Simulation summary

Measurements on CoSb3 (Im-3) find a formation enthalpy of -16 kcal/mol (single crystal, 298 K). PBE gives CoSb3 (Im-3) an enthalpy of formation of -0.17 eV per atom.
revPBE gives hexagonal Ti5Si3 a spin contribution to the Ti magnetic moment of 0.00 μB.
In the lab, ZrMo2 (Fd-3m) shows a = 7.596 Å (C15). r2SCAN+D4 predicts that C15 ZrMo2 (Fd-3m) has a lattice parameter a of 7.583 Å.
SCAN predicts that Y5Pb3 (P63/mcm) has a magnetization M of 0.00 Bohr magnetons per atom.
PBE0 gives half-Heusler GdPdBi an enthalpy of formation of -1.16 eV per atom.
When RbF (Fm-3m) is measured, the band gap is 10.3 eV (NaCl structure). CAM-B3LYP gives B1 RbF (using the r²SCAN-relaxed structure) a calculated minimum direct band gap of 10.89 eV.
When La2Ti2O7 (P21) is measured, a = 7.809, b = 5.546, c = 13.014 Å (powder diffraction, on the paper's own axes). optB86b-vdW predicts that La2Ti2O7 (P21) has a lattice parameter a of 7.788 Å, a b-axis lattice constant of 5.549 Å, a unit-cell parameter c of 13.038 Å and a β of 98.62 degrees.
r2SCANh gives skutterudite CoAs3 an enthalpy of formation of -0.25 eV per atom.
Experiment gives HoNiSb (F-43m) a band gap of 0.15 eV (thermal activation gap). r2SCAN0 gives HoNiSb (F-43m) (using the r²SCAN-relaxed structure) (remark: 4f levels left out) a calculated Eg of 1.10 eV.
When CrH (P63/mmc) is measured, the bulk modulus is 248 GPa (298 K, DAC XRD compression). optB86b-vdW predicts that hexagonal CrH (P63/mmc) has a bulk modulus B0 of 258 GPa.
When Co3S4 (Fd-3m) is measured, the formation enthalpy is -358.99 kJ/mol (298 K). r2SCAN+D4 predicts that linnaeite (Co3S4) has an enthalpy of formation of -0.57 eV per atom.
In the lab, CsSmCdSe3 (Cmcm) shows a = 4.3, b = 15.779, c = 11.201 Å (153 K, diffraction, on the paper's own axes). revPBE gives CsSmCdSe3 (Cmcm) a lattice parameter a of 4.416 Å, a b-axis lattice constant of 16.819 Å and a unit-cell parameter c of 11.504 Å.
When CsGdHgSe3 (Cmcm) is measured, a = 4.238, b = 15.73, c = 11.011 Å (153 K, diffraction, on the paper's own axes). rVV10 gives CsGdHgSe3 (Cmcm) a lattice parameter a of 4.344 Å, a b-axis lattice constant of 15.841 Å and a unit-cell parameter c of 11.248 Å.
In experiments on K3GdF6 (P21/c), a = 6.376, b = 6.592 Å (single crystal, single-crystal X-ray diffraction, on the paper's own axes). BEEF-vdW gives K3GdF6 (P21/c) a lattice parameter a of 6.510 Å, a b-axis lattice constant of 6.767 Å, a unit-cell parameter c of 11.265 Å and a β of 124.31 degrees.
In experiments on Ba4Ag3Ge20 (Pm-3n), the volume is 23.59 Å³/atom (diffraction). LAK gives Ba4Ag3Ge20 (Pm-3n) a mean atomic volume of 25.4 Å³/atom.
As measured, Ga2O3 (C2/m) has a shear modulus of 88 GPa (β, 298 K, Voigt average of measured single-crystal stiffnesses), a Young's modulus of 261 GPa (β, single crystal, thin suspended crystal, nanomechanical resonator) and a Poisson's ratio of 0.295 (β, single crystal). r2SCAN0 gives β-Ga2O3 (C2/m) an isotropic shear modulus of 86.6 GPa, an E_iso of 227 GPa, a polycrystalline Poisson's ratio ν of 0.310, a c11 of 268 GPa, a c12 of 136 GPa and a c13 of 150 GPa.
Measurements on CdF2 (Fm-3m) find a bulk modulus of 105.4 GPa (fluorite, 295 K, adiabatic, ultrasonic pulse). r2SCAN gives fluorite CdF2 a bulk modulus B0 of 114 GPa.
In the lab, V2O3 (R-3c) shows a volume of 9.86 Å³/atom (diffraction). PBE+U gives corundum-type V2O3 (R-3c) a mean atomic volume of 10.4 Å³/atom.
rVV10 predicts that NH4Cl (P-43m) has a c33 of 49.4 GPa, a c44 of 14.8 GPa and a c66 of 14.8 GPa.
r2SCANh gives BaPd(IO3)4 (P1) a lattice parameter a of 5.826 Å, a b-axis lattice constant of 7.358 Å, a unit-cell parameter c of 8.100 Å, a unit-cell parameter α of 105.32 degrees, a β of 94.38 degrees and an angle between the a and b axes of 112.62 degrees.
rev-vdW-DF2 predicts that Ba3GeS5 (Pnma) has an enthalpy of formation of -1.73 eV per atom.
In experiments on CeB4 (P4/mbm), the volume is 10.62 Å³/atom (diffraction). B3LYP predicts that CeB4 (P4/mbm) has a mean atomic volume of 11.0 Å³/atom.
In experiments on CaMgSiO4 (Pnma), the shear modulus is 55.2 GPa (monticellite (olivine), single crystal, 298 K, isotropic average). revTPSS gives CaMgSiO4 olivine an isotropic shear modulus of 55.8 GPa, an E_iso of 142 GPa, a polycrystalline Poisson's ratio ν of 0.273, a c11 of 148 GPa, a c12 of 74.3 GPa and a c13 of 57.9 GPa.
B3LYP predicts that Zr3Al (Pm-3m) has a bulk modulus B0 of 98 GPa.
r2SCAN+D4 gives B2 RuGa (Pm-3m) a spin contribution to the Ru magnetic moment of 0.00 μB.
Experimentally, CoPdO2 (R-3m) has a bulk modulus of 224 GPa (delafossite, 3rd-order Birch-Murnaghan fit, high-pressure XRD). BEEF-vdW predicts that delafossite CoPdO2 (R-3m) has a bulk modulus B0 of 184 GPa.
HSE06+D3 gives L12 CrPt3 (Pm-3m) an enthalpy of formation of -0.33 eV per atom.
rVV10 predicts that Li2WO3(TeO3) (P21/c) has a lattice parameter a of 5.426 Å, a b-axis lattice constant of 13.128 Å, a unit-cell parameter c of 8.553 Å and a β of 125.24 degrees.
As measured, NaIn(TeO3)2 (Pbca) has a volume of 14.96 Å³/atom (298 K, diffraction). r2SCAN+rVV10 predicts that NaIn(TeO3)2 (Pbca) has a mean atomic volume of 14.8 Å³/atom.
Measurements on InSb (F-43m) find a band gap of 0.18 eV (zincblende, 298 K). G₀W₀@r2SCAN predicts that zinc-blende InSb (F-43m) (on the r2SCAN+rVV10 structure) has a calculated minimum direct band gap of 0.32 eV.
PBE+D3 gives Cs2AgBiBr6 (Fm-3m) a top Γ-point phonon frequency ν_max with the long-range dipole-dipole (LO-TO) correction of 175 1/cm.
PBE0 predicts that ZnCr2Se4 (Fd-3m) has a mean atomic volume of 20.9 Å³/atom.